YScAl2N4 (P2/m)
functional: DFT (LDA)
formation enthalpy: -1.74 eV per atom

ordered Hf0.5Ti0.5N (C2/m), C2/m ordering
functional: SevenNet-0 (machine-learned potential)
formation enthalpy: -1.81 eV per atom

ordered Mo0.375W0.625N (Cm)
functional: PET-OMat-S (machine-learned potential)
formation enthalpy: -0.37 eV per atom

AlBN2 (P3m1)
functional: MACE-MPA-0 (machine-learned potential)
formation enthalpy: -0.97 eV per atom

KMoAl2F6 (Fm-3m)
functional: DFT (LDA)
remark: doubtful: it includes the strain energy of another functional's geometry
formation enthalpy: -2.04 eV per atom

La2O3 (lanthana) (P6/mmm)
functional: DFT (PBEsol)
formation enthalpy: -3.24 eV per atom
expt.: La2O3 (A-type hexagonal, P-3m1): formation enthalpy -1793.7 kJ/mol

Sb2RuFeO6 (Pmm2)
functional: DFT (PBE)
remark: doubtful
formation enthalpy: -0.95 eV per atom

SnGeTe2 (Pmc21)
functional: MS2
remark: doubtful: it includes the strain energy of another functional's geometry
formation enthalpy: -0.12 eV per atom

M-type lutetium tantalate (C2/c)
functional: SCAN
remark: doubtful: it includes the strain energy of another functional's geometry
formation enthalpy: -3.55 eV per atom

LiCuH2 (P4/mmm)
functional: MACE-MPA-0 (machine-learned potential)
formation enthalpy: -0.15 eV per atom

RbAgF3 (Pm-3m)
functional: DFT (LDA)
formation enthalpy: -2.03 eV per atom

Pb3CGe2 (Cm)
functional: DFT (PBE)
remark: doubtful: it includes the strain energy of another functional's geometry
formation enthalpy: 0.77 eV per atom

In3NSb2 (I-4m2)
functional: DFT (PBE)
formation enthalpy: 0.22 eV per atom

SrSnBr4 (P4/nmm)
functional: rVV10
formation enthalpy: -1.61 eV per atom

Hf2ZrNbO8 (P-42m)
functional: SevenNet-0 (machine-learned potential)
formation enthalpy: -3.16 eV per atom

Pb3S2Se (I4/mmm)
functional: DFT (LDA)
remark: doubtful: it includes the strain energy of another functional's geometry
formation enthalpy: -0.54 eV per atom

orthorhombic zinc germanium nitride (Pna21)
functional: revPBE
formation enthalpy: -0.04 eV per atom

Mn3Fe3Ni4 (P4/mmm)
functional: DFT (PBEsol)
remark: doubtful
formation enthalpy: -0.01 eV per atom

HoCoSi (Pnma)
functional: DFT (PBE)
formation enthalpy: -0.74 eV per atom

ordered Mg0.4Zn0.6O (R3m)
functional: SevenNet-0+D3(BJ) (machine-learned potential)
formation enthalpy: -1.98 eV per atom

Ni2BiBr (P-4m2)
functional: PET-OMat-S (machine-learned potential)
formation enthalpy: 0.21 eV per atom

Cs2RbLaCl6 (Fm-3m)
functional: PET-OMAD-S (machine-learned potential)
formation enthalpy: -1.99 eV per atom

TiCu (P3m1)
functional: MACE-MPA-0 (machine-learned potential)
formation enthalpy: 0.09 eV per atom
expt.: TiCu (P4/nmm): formation enthalpy -22.25 kJ/mol, or -0.1153 eV/atom (calorimetry)

EuAl2Sb4 (Pnma)
functional: PBE+U
formation enthalpy: -0.34 eV per atom

Hf3S5Se (P3m1)
functional: PBE+D3(BJ)
formation enthalpy: -1.63 eV per atom

In3P2As (C222)
functional: PET-OMat-S (machine-learned potential)
formation enthalpy: -0.23 eV per atom

InGaAlSb3 (Imm2)
functional: DFT (PBEsol)
formation enthalpy: -0.09 eV per atom

WCrO6 (P4/nmm)
functional: DFT (PBE)
formation enthalpy: -1.75 eV per atom

Al3Ta3N8 (Pm)
functional: PET-OMat-S+D3(BJ) (machine-learned potential)
formation enthalpy: -1.07 eV per atom

NbW3 (Pm-3m)
functional: PET-OMat-S (machine-learned potential)
formation enthalpy: 0.48 eV per atom

In4CN3 (Pm-3m)
functional: TPSS
formation enthalpy: 0.52 eV per atom

Co3Pt3Cu2 (R3m)
functional: MACE-MPA-0 (machine-learned potential)
formation enthalpy: 0.00 eV per atom